| formula | space group | experimental value | functional | result |
|---|---|---|---|---|
| SrNbF6 | R-3m | - | HSE06 hybrid DFT | calculated Eg^dir 2.37 eV |
| CaPbMgI6 | P312 | - | HSE06 hybrid DFT | calculated Eg^dir 3.94 eV |
| half-Heusler ScNiSb | - | - | HSE06 hybrid DFT | calculated Eg^dir 1.55 eV |
| LuGaO3 | P6_3cm | - | HSE06 hybrid DFT | calculated Eg^dir 4.64 eV |
| K3NaZn12O14 | Pm | - | HSE06 hybrid DFT | calculated Eg^dir 2.39 eV |
| SrGe7N10 | Pc | - | DFT (PBEsol) | calculated Eg^dir 2.37 eV; calculated band-gap energy (incl. SOC) 2.23 eV |
| Ga2S3 | R3m | Ga2S3 (Cc): band gap 3.2 eV | HSE06 hybrid DFT | calculated Eg^dir 2.88 eV |
| Hf3Ni3As4 | I-43d | - | HSE06 hybrid DFT | calculated Eg^dir 1.39 eV |
| LiCuAl2Te4 | I-4 | - | HSE06 hybrid DFT | calculated Eg^dir 2.62 eV |
| zinc-blende AlN | - | AlN (F-43m): smallest direct gap 5.93 eV (film, spectroscopic ellipsometry) | HSE06 hybrid DFT | calculated Eg^dir 5.55 eV |
| Ca9Ge2S8 | P2 | - | HSE06 hybrid DFT | calculated Eg^dir 1.63 eV; calculated band-gap energy (incl. SOC) 1.58 eV |
| Na2InGaTe4 | I-42m | - | HSE06 hybrid DFT | calculated Eg^dir 1.26 eV; calculated band-gap energy (incl. SOC) 0.99 eV |